r²SCAN gives orthorhombic TaGeSi (#65) a cell volume per atom of 15.3 Å3/atom. GGA-PBEsol predicts that monoclinic Mn$_2$Hg$_2$S$_3$Te (#6) (constrained to the Pb$_2$Mn$_2$S$_3$Te lattice) has a theoretical energy gap of 0.00 eV. r²SCAN predicts that rhombohedral SnMgPb$_3$S$_5$ (#160) has a cell volume per atom of 24.4 Å3/atom. HSEsol gives orthorhombic IrPd$_2$Mo (#63) a DOS near E$_F$ (about ±0.4 eV) of 0.524 states/eV per atom, a Voigt–Reuss–Hill shear modulus of 99.86 GPa, an E$_{VRH}$ of 268.7 GPa, a maximum zone-centre phonon frequency ω$_{max}$ of the modelled cell of 245.7 cm^-1, a Poisson's ratio ν$_H$ in the Hill approximation of 0.345 and a polycrystalline P-wave velocity of 5.373 km s⁻¹. HSE gives AgCu2Sn2 (P-6m2) a DOS near E$_F$ (about ±0.2 eV) of 0.314 states/eV per atom. HISS predicts that monoclinic ZnMoO$_4$ (zinc molybdenum oxide) (#15) has a min. optical phonon freq. at Γ (imag. as negative) of -65.64 cm^-1. r2SCAN+SOC predicts that tetragonal In$_3$Cu$_3$NbTa (#99) has a heat of formation of 0.18 eV atom⁻¹. EAM (force field) predicts that cubic PdAuZrMg (#216) has a min. optical phonon freq. at Γ (imag. as negative) of 104.6 cm^-1. GGA-PBEsol predicts that orthorhombic Al$_5$P$_2$As$_2$Sb (#44) has an incompressibility of 73 GPa. r²SCAN predicts that RbNaTe (P4/nmm) has an electron band mass of 0.24 m_0. r²SCAN predicts that orthorhombic CoIrRuNb (#47) (-1.6% equibiaxial strain in (001)) has a theoretical energy gap of 0.00 eV. LDA predicts that tetragonal Ga$_2$InPdLa (#119) has a DOS near E$_F$ (about ±0.2 eV) of 0.424 states/eV per atom. GGA-PBEsol predicts that Sr4ZrPb3O12 (P-1) has an incompressibility of 129 GPa. r²SCAN predicts that orthorhombic Ag$_2$AcBS$_4$ (#23) (-3.6% [100] uniaxial strain) has a cell volume per atom of 20.0 Å3/atom. PET-OMat-S (machine-learned potential) predicts that tetragonal Sn$_2$YAl (#139) (constrained to the MgYSn$_2$ lattice) (remark: without LO-TO splitting) has a highest-frequency Γ mode without LO–TO splitting of 186 cm^-1. r2SCAN+D3(BJ) gives Ba2Cd2O2SeTe (P3m1) a cell volume per atom of 26.4 Å3/atom. MACE-MPA-0+D3(BJ) (machine-learned potential) predicts that 3R-WS2 (R3m) (at 3 GPa) has a cell volume per atom of 16.8 Å3/atom. In experiments on WS2 (R3m) at ambient pressure, the volume is 17.74 Å³/atom (diffraction). r2SCAN+rVV10 predicts that trigonal ZnSbP (#156) (constrained to the HgSbP lattice) has a min. optical phonon freq. at Γ (imag. as negative) of 71.42 cm^-1. PBEsol+DMFT predicts that Rh2AgZn3 (P4/mmm) has a highest long-lived on-site d-electron moment in the paramagnetic (PM) phase of 0.031 Bohr magnetons, a largest instantaneous d-shell magnetic moment of 1.045 Bohr magnetons and a quasi-particle mass in units of the bare band mass of 1.090. GGA-PBEsol predicts that SiGe (Imm2) (-0.8% biaxial strain in the (001) plane) has a cell volume per atom of 22.3 Å3/atom. LDA gives NaAg3TiSe4 (P-43m) an incompressibility of 43 GPa. r²SCAN gives monoclinic Cd$_2$Mg$_2$Se$_3$Te (#8) an electron band mass of 0.31 m_0. TM predicts that tetragonal AlAgGeSe$_4$ (#82) has a cell volume per atom of 24.5 Å3/atom. PET-MAD-S 1.6 (machine-learned potential) predicts that tetragonal Zr$_2$Ge (#140) has a C44 of 77.92 GPa, a Poisson's ratio ν$_H$ in the Hill approximation of 0.255, a polycrystalline P-wave velocity of 5.362 km s⁻¹, a transverse sound velocity v$_t$ of the polycrystalline aggregate of 3.074 km s⁻¹ and a θ$_D$ from elastic constants of 373.4 K.